{"compound": "W2Co3Ir", "space_group": "R-3m", "method": "PET-OMat-S (machine-learned potential)", "volume [Å³ per atom]": 12.9}
{"compound": "TaNbN2", "space_group": "Imm2", "system": "(100) surface, 8.8 Å film", "method": "PBE", "work function [eV]": 4.26}
{"compound": "rutile VO2", "space_group": "P42/mnm", "system": "(001) surface, 4.1 Å film", "method": "LDA", "density of states within about 0.2 eV of the Fermi level [states/eV per atom]": 0.634}
{"compound": "CoTi", "space_group": "Pm3̄m", "system": "(1 1 0) surface plane, 16.6 Å thin film", "method": "PBE", "density of states within about 0.2 eV of the Fermi level [states/eV per atom]": 0.769, "spin polarisation near the Fermi level [%]": 41.87, "largest spin moment on one atom [μB]": 0.965}
{"compound": "RuPt₂NiAl₄", "space_group": "Pmmm", "method": "PBE", "volume [Å³ per atom]": 13.7}
{"compound": "In₂SbAs", "space_group": "P4̄m2", "system": "neutral As antisite on the In site (next to 4 As), 32-atom host supercell", "method": "PBE", "mean outward shift of the defect site's first shell of neighbours [Å]": -0.048, "largest shift of a host atom [Å]": 0.052}
{"compound": "RuCoSi₂", "space_group": "P2₁", "method": "PET-OMat-S (machine-learned potential)", "remark": "without LO-TO splitting", "top optical phonon [cm⁻¹]": 443}
{"compound": "TaTiSi₂", "space_group": "Pmc2₁", "method": "PBEsol", "volume [Å³ per atom]": 14.7}
{"compound": "InGaAsN", "space_group": "Pmc2₁", "method": "AM05", "theoretical band gap [eV]": 0.00}
{"compound": "willemite-II silicon nitride", "system": "Bi-on-Si substitution, 1 out of 12", "method": "r2SCAN", "net spin moment of the cell [μB]": 0.999, "largest spin moment on one atom [μB]": 0.154}
{"compound": "cuprite cuprous oxide", "system": "(1 1 1) surface plane, 9.8 Å thin film", "measured": "Cu2O (cuprite, Pn-3m): electron affinity 3.1 eV (300 K, approximate value)", "method": "PBEsol", "electron affinity [eV]": 4.31}
{"compound": "cinnabar-type CdTe", "space_group": "P3121", "system": "Sb substituting for Te, 1 in 12", "method": "PBE", "remark": "doubtful", "substitution energy [eV]": 1.27}
{"compound": "Mg6LuSc", "space_group": "P-6m2", "system": "neutral Mg vacancy (site 1 of 2), 24-atom cell, from the pure elements", "method": "SevenNet-l3i5 (machine-learned potential)", "defect formation energy [eV]": 1.15}
{"compound": "M'-type yttrium tantalate", "system": "(0 1 0) surface plane, 5.5 Å thin film", "method": "PBE", "electron affinity [eV]": 2.93}
{"compound": "antifluorite diberyllium boride", "system": "(1 1 1) surface plane, 10.6 Å thin film", "method": "PBE", "surface energy [J/m²]": 1.82}
{"compound": "wurtzite boron phosphide", "system": "(112̄0) surface plane, 4.7 Å thin film", "measured": "bulk BP (F-43m): band gap 2.0 eV (300 K)", "method": "HSEsol", "theoretical band gap [eV]": 0.84}
{"compound": "Ga₂AlP₃", "space_group": "Imm2", "system": "(1 0 0) surface plane, 3.9 Å thin film", "method": "SCAN", "electron affinity [eV]": 3.75}
{"compound": "GaB₅P₃As₃", "space_group": "P3m1", "system": "Pb-on-B substitution (site 3 of 5), 1 out of 15", "method": "MACE-MPA-0 (machine-learned potential)", "substitution energy [eV]": 3.66}
{"compound": "Pd₂Te₂SeS", "space_group": "Pm", "system": "I-on-Se substitution, 1 out of 4", "method": "r2SCAN+rVV10", "density of states within about 0.4 eV of the Fermi level [states/eV per atom]": 0.428}
{"compound": "orthorhombic SrSnO3", "space_group": "Pnma", "system": "(100) surface, 8.7 Å film", "method": "rigid-ion Morse (force field)", "surface energy [J/m²]": 1.71}
{"compound": "L12 TaCo₃", "space_group": "Pm3̄m", "system": "(1 1 1) surface plane, 6.3 Å thin film", "method": "PBE", "mean distance to the nearest neighbour [Å]": 2.525, "distance between the film's outermost nuclei [Å]": 4.100, "shortest distance between two atoms [Å]": 2.524}
{"compound": "ScGaAlN₃", "space_group": "I4mm", "system": "Sn-on-Al substitution, biaxial ε∥ = -2% on (001), doping level 1/5", "method": "MACE-MPA-0 (machine-learned potential)", "remark": "doubtful: it relaxed to a cell whose proportions differ from the given one's by over 8%", "substitution energy [eV]": 3.14}
{"compound": "Ga₄Al₂Sb₂PN₃", "space_group": "Pm", "method": "PET-MAD-S 1.6 (machine-learned potential)", "remark": "doubtful: the cell and its end members may not have kept one structure", "energy of mixing from Ga4Al2P3N3 and Ga4Al2Sb3N3 in the Pm structure [meV/atom]": 100.8}
{"compound": "SiGe", "space_group": "P3̄m1", "system": "neutral Ge antisite on the Si site (next to 4 Si), biaxial ε∥ = -1.2% on (0001), 32 atoms/cell", "method": "PBEsol", "mean outward shift of the defect site's first shell of neighbours [Å]": 0.034, "largest shift of a host atom [Å]": 0.043}